{"formula": "Pt", "case": "biaxial ε∥ = +1.5%, (001) plane", "xc": "DFT-PBEsol", "electrical resistivity at 300 K [μΩ cm]": 8.7, "experimental value": "unstrained Pt (cubic, Fm-3m): resistivity = 10.5 μΩ cm (293 K)"}
{"formula": "MoW", "sg": "P4/nmm, no. 129", "xc": "DFT-r2SCAN", "electrical resistivity at 300 K [μΩ cm]": 6.4}
{"formula": "hexagonal TaB2", "case": "biaxial ε∥ = -3%, (11-20) plane", "xc": "DFT-r2SCAN", "electrical resistivity at 300 K [μΩ cm]": 9.3, "experimental value": "unstrained TaB2 (P6/mmm): resistivity = 33 μΩ cm (298 K)"}
{"formula": "PtRuZrSi2", "sg": "I-4m2, no. 119", "xc": "DFT-PBEsol", "electrical resistivity at 300 K [μΩ cm]": 19.7}
{"formula": "B2 RhY", "xc": "DFT-r2SCAN", "electrical resistivity at 300 K [μΩ cm]": 6.2}
{"formula": "Pd", "case": "+1.2% axial strain in the [001] direction", "xc": "DFT-PBEsol", "electrical resistivity at 300 K [μΩ cm]": 8.3, "experimental value": "unstrained Pd (fcc, Fm-3m): resistivity = 10.2 μΩ cm (298 K)"}
{"formula": "Sn2SrSi2", "sg": "P-3m1, no. 164", "xc": "DFT-r2SCAN", "electrical resistivity at 300 K [μΩ cm]": 27.6}
{"formula": "Al5MoTi2", "sg": "P4/mmm, no. 123", "xc": "DFT-PBEsol", "electrical resistivity at 300 K [μΩ cm]": 43.1}
{"formula": "C15 YIr2", "sg": "Fd-3m", "xc": "DFT-PBEsol", "electrical resistivity at 300 K [μΩ cm]": 73.4}
{"formula": "hexagonal close-packed Zn", "xc": "DFT-r2SCAN", "remark": "doubtful", "electrical resistivity at 300 K [μΩ cm]": 9.6, "experimental value": "resistivity = 5.9 μΩ cm (polycrystal, 293 K, handbook value)"}
{"formula": "Ti", "sg": "P6/mmm", "xc": "DFT-r2SCAN", "electrical resistivity at 300 K [μΩ cm]": 56.9, "experimental value": "Ti (P63/mmc): resistivity = 41.7 μΩ cm (298 K, conductivity)"}
{"formula": "Cu2Al3", "sg": "P-3m1", "case": "-1% biaxial strain in the (0001) plane", "xc": "DFT-PBEsol", "electrical resistivity at 300 K [μΩ cm]": 6.8}
{"formula": "Zn5Sr", "sg": "P6/mmm, no. 191", "case": "lattice parameters set to SrAg5 values", "xc": "DFT-PBEsol", "electrical resistivity at 300 K [μΩ cm]": 32.6}
{"formula": "Pd3Mo", "sg": "I4/mmm, no. 139", "case": "lattice parameters set to NbPd3 values", "xc": "DFT-PBEsol", "electrical resistivity at 300 K [μΩ cm]": 17.7}
{"formula": "IrRhAg2", "sg": "P3m1", "xc": "DFT-PBEsol", "electrical resistivity at 300 K [μΩ cm]": 12.6}
{"formula": "AlRu", "sg": "Pm-3m, no. 221", "case": "lattice parameters set to RuSi values", "xc": "DFT-r2SCAN", "electrical resistivity at 300 K [μΩ cm]": 5.4, "experimental value": "unstrained AlRu (Pm-3m): resistivity = 14.3 μΩ cm (polycrystal, 300 K, van der Pauw)"}
{"formula": "rock-salt YS", "sg": "Fm-3m, no. 225", "xc": "DFT-PBEsol", "remark": "doubtful", "electrical resistivity at 300 K [μΩ cm]": 19.6}
{"formula": "RhCuAl2", "sg": "P4/mmm", "xc": "DFT-PBEsol", "electrical resistivity at 300 K [μΩ cm]": 10.4}
{"formula": "AgCuAl", "sg": "F-43m", "xc": "DFT-PBEsol", "electrical resistivity at 300 K [μΩ cm]": 6.0}
{"formula": "LuB2", "sg": "P6/mmm, no. 191", "case": "lattice parameters set to MgB2 values", "xc": "DFT-PBEsol", "electrical resistivity at 300 K [μΩ cm]": 6.8}
{"formula": "Pt2Li", "sg": "Fd-3m, no. 227", "xc": "DFT-r2SCAN", "electrical resistivity at 300 K [μΩ cm]": 15.2}
{"formula": "B2 ScAg", "sg": "Pm-3m", "xc": "DFT-r2SCAN", "electrical resistivity at 300 K [μΩ cm]": 19.2}
{"formula": "NbZrC2", "sg": "P4/mmm, no. 123", "case": "periodic 1/1 multilayer", "xc": "DFT-PBEsol", "electrical resistivity at 300 K [μΩ cm]": 20.5, "experimental value": "Zr0.5Nb0.5C (alloy, Fm-3m): resistivity = 68 μΩ cm (before irradiation)"}
{"formula": "hcp Mg", "sg": "P6_3/mmc, no. 194", "case": "P = 6 GPa", "xc": "DFT-PBEsol", "electrical resistivity at 300 K [μΩ cm]": 3.0, "experimental value": "Mg (hcp, P63/mmc) at ambient pressure: resistivity = 4.35 μΩ cm (293 K, given as conductivity)"}
{"formula": "rock-salt HfN", "sg": "Fm-3m", "xc": "DFT-r2SCAN", "electrical resistivity at 300 K [μΩ cm]": 15.8, "experimental value": "resistivity = 33 μΩ cm (rock-salt, bulk, approximate)"}
{"formula": "B2 AuY", "xc": "DFT-r2SCAN", "electrical resistivity at 300 K [μΩ cm]": 26.1}
{"formula": "MoWSi4", "sg": "Cmmm, no. 65", "xc": "DFT-PBEsol", "electrical resistivity at 300 K [μΩ cm]": 12.8}
{"formula": "δ-AuSn", "sg": "P63/mmc", "xc": "DFT-r2SCAN", "electrical resistivity at 300 K [μΩ cm]": 12.0, "experimental value": "resistivity = 10 μΩ cm (nickel arsenide structure, 298 K, approximate)"}
{"formula": "B2 RuZr", "sg": "Pm-3m, no. 221", "xc": "DFT-r2SCAN", "electrical resistivity at 300 K [μΩ cm]": 6.2}
{"formula": "B11 AuTi", "sg": "P4/nmm, no. 129", "xc": "DFT-PBEsol", "electrical resistivity at 300 K [μΩ cm]": 15.5}
{"formula": "rock-salt ZrC", "sg": "Fm-3m, no. 225", "xc": "DFT-r2SCAN", "electrical resistivity at 300 K [μΩ cm]": 18.1, "experimental value": "resistivity = 70 μΩ cm (cubic)"}
{"formula": "AlCuRh", "sg": "F-43m, no. 216", "xc": "DFT-r2SCAN", "electrical resistivity at 300 K [μΩ cm]": 22.7}